First-principles data

Q: What does DFT-r2SCAN give for Au1 La2 Rh1 (No. 11)?
A: The bulk modulus is 70 GPa.

Task: estimate the DFT-r2SCAN result for Al3 Co3 Si1 (No. 166).
Answer: bulk modulus 172 GPa

Task: estimate the DFT-r2SCAN result for Mo2 Ta5 (No. 139).
Answer: bulk modulus 218 GPa

Q: What does r2SCAN+rVV10 give for Ga2 P4 Sr3 (No. 15)?
A: The bulk modulus is 56 GPa.

Task: estimate the DFT-r2SCAN result for MgCoGa (Imma).
Answer: bulk modulus 104 GPa

Task: estimate the r2SCAN+rVV10 result for Ba4 Bi4 Ti1 (No. 218).
Answer: bulk modulus 32 GPa

Task: estimate the DFT-r2SCAN result for Ir1 Ti1 Zr1 (No. 74).
Answer: bulk modulus 185 GPa

Task: estimate the r2SCAN+rVV10 result for Ag1 Cs2 Nb1 Se4 (No. 70).
Answer: bulk modulus 18 GPa

Q: What does DFT-r2SCAN give for Be3 Se4 Zn1 (No. 215)?
A: The bulk modulus is 76 GPa.

Task: estimate the DFT-r2SCAN result for K2NiF4-type strontium orthotitanate.
Answer: bulk modulus 139 GPa

Task: estimate the DFT-r2SCAN result for pyrite-type magnesium peroxide.
Answer: bulk modulus 143 GPa

Task: estimate the DFT-r2SCAN result for V2Sb (Pmmn).
Answer: bulk modulus 86 GPa

Q: What does DFT-r2SCAN give for Al1 Si2 Zr2 (No. 71)?
A: The bulk modulus is 140 GPa.

Task: estimate the r2SCAN+rVV10 result for Hf5 Zn3 (No. 123).
Answer: bulk modulus 123 GPa

Task: estimate the r2SCAN+rVV10 result for Cu4 P8 Si1 (No. 88).
Answer: bulk modulus 101 GPa

Task: estimate the DFT-r2SCAN result for ScHf2B6 (P6/mmm).
Answer: bulk modulus 237 GPa

Task: estimate the DFT-r2SCAN result for H1 Li2 Pd2 (No. 123).
Answer: bulk modulus 81 GPa

Task: estimate the DFT-r2SCAN result for Ga9 Ni13 (No. 12).
Answer: bulk modulus 175 GPa

Task: estimate the DFT-r2SCAN result for bismuth antimonate (No. 52).
Answer: bulk modulus 125 GPa

Q: What does r2SCAN+D4 give for Ge16 S48 Si15 Zr1 (No. 1)?
A: The bulk modulus is 18 GPa.

Task: estimate the DFT-r2SCAN result for half-Heusler ZrCoSb.
Answer: bulk modulus 146 GPa
When it is measured, the bulk modulus is 135 GPa.

Task: estimate the r2SCAN+rVV10 result for As4 Hg1 In4 Se1 (No. 160).
Answer: bulk modulus 58 GPa

Task: estimate the DFT-r2SCAN result for Mg2Rh3In (P-3m1).
Answer: bulk modulus 145 GPa

Q: What does r2SCAN+rVV10 give for Ba1 In4 Te7 (No. 31)?
A: The bulk modulus is 18 GPa.

Task: estimate the DFT-r2SCAN result for Hf1 Ti3 (No. 194).
Answer: bulk modulus 114 GPa

Q: What does DFT-r2SCAN give for Ti3NiN (Cmcm)?
A: The bulk modulus is 192 GPa.

Task: estimate the DFT-r2SCAN result for YNi3Sn2 (P-62m).
Answer: bulk modulus 117 GPa

Task: estimate the r2SCAN+rVV10 result for MgHg4Se5 (I-4).
Answer: bulk modulus 52 GPa

Q: What does DFT-r2SCAN give for Cu15 Te8 (No. 156)?
A: The bulk modulus is 54 GPa.

Q: What does DFT-r2SCAN give for Ni2 Ru1 Ta1 (No. 63)?
A: The bulk modulus is 257 GPa.

Q: What does DFT-r2SCAN give for Fe4Ni3 (I4/mmm)?
A: The bulk modulus is 188 GPa.

Q: What does DFT-r2SCAN give for MgCd2Se2S (Cc)?
A: The bulk modulus is 53 GPa.